Calculations on KTmS2 (space group R-3m) with r²SCAN yield a cell volume per atom of 25.0 Å³ per atom. Experiment gives it a volume of 24.92 Å³/atom (293 K, diffraction).
Calculations on the La contact on (110)-oriented GaP with PBEsol yield a log₁₀ of the areal density of midgap states of 14.35 per eV and cm² and a W_sep of 3.19 J/m2.
With r2SCAN+U, at the ground state's structure, we obtain for fluorite-type SrBr2 an estimated E_CBM − E_5d for Eu²⁺ of 1.14 eV.
With PET-MAD, by classical dynamics, we obtain for Li2SnTeO6 (space group C2) (element: Li, temperature: 600, vacancies: 2) a log₁₀ of the lithium self-diffusion coefficient (or its upper limit) from molecular dynamics with a universal machine-learning potential at 600 K with 2% of Li sites vacant of -6.52 cm²/s, a log σ_ion (or upper bound) for Li from uMLIP MD at T = 600 K and 2% Li-site vacancy concentration of -1.40 S/cm and an activation energy for Li diffusion with 2% Li vacancies from MD with a universal potential of 0.39 eV.
Calculations on UAu2Pb (space group I4/mmm) with r²SCAN yield a magnetization M of 0.00 μ_B/atom.
Calculations on TlLaO2 (0001) (space group P-3m1) with r²SCAN yield an ionisation energy I at the semilocal level of 4.87 eV and an electron affinity χ from a semilocal functional of 2.54 eV.
With our DFT code (PBEsol), we obtain for HfO2: monoclinic HfO2 with 2 C and 1 N added, and 1 O removed, in charge state +1, structure cf6d2d an energy relative to the initial configuration of -2.34 eV.
Calculations on InGeAsO6 (space group P312) with r2SCAN+rVV10 yield a m*_DOS,e of 0.25 m_0, an effective electron mass m_n* in the direction of lowest mass of 0.25 m_0, a largest principal value of the conduction-band effective mass tensor of 0.27 m_0, a vertical energy gap from the conduction band edge to the next band up of 4.05 eV, a m*_DOS,h of 15.20 m_0 and a smallest principal effective mass of holes of 1.91 m_0.
Calculations on a H interstitial defect (H_i) in SmTh2Al6 (space group P6/mmm) with r²SCAN (remark: 4f moments left out) yield a binding energy for single-H insertion of 0.35 eV, an excess volume of the cell with one added H atom over the pristine cell of -1.1 Å³ and a M_tot(host cell + one H atom) − M_tot(host cell) of 0.00 μB.
With r2SCAN+rVV10, we obtain for CsThAu4 (0001) (space group P6/mmm) (same orientation, cut at a different position) a surface energy of 0.57 J/m2.
With VASP (HSE06 on PBE+U geometries), we obtain for Ga21In15N36:Hg (10 nm thick) a log10(τ_SRH) of -4.39 s.
Calculations on Sn4As3 (10-17) (space group R-3m) with r2SCAN+rVV10 yield an electron work function of 4.23 eV.
Calculations on Sc3Si2 (space group P4/mbm) with PBE yield a magnetization M of 0.00 μ_B/atom.
Calculations on Si: the Si(001) surface with 1 C, 3 O and 2 H added, structure d3628c with our DFT code (PBEsol) yield an energy relative to the initial configuration of -0.70 eV.
With r²SCAN, we obtain for CsTaV2O8 (space group P21/m) a crystallographic density D_x of 4.39 g/cm^3, a decomposition energy (negative if stable) of -22 meV per atom and a cohesive energy of 6.13 eV/atom.
Calculations on ZrIr (space group Pm-3m) with PBE yield a cell volume per atom of 18.1 Å³ per atom. Experimentally, it has a volume of 18.26 Å³/atom (diffraction).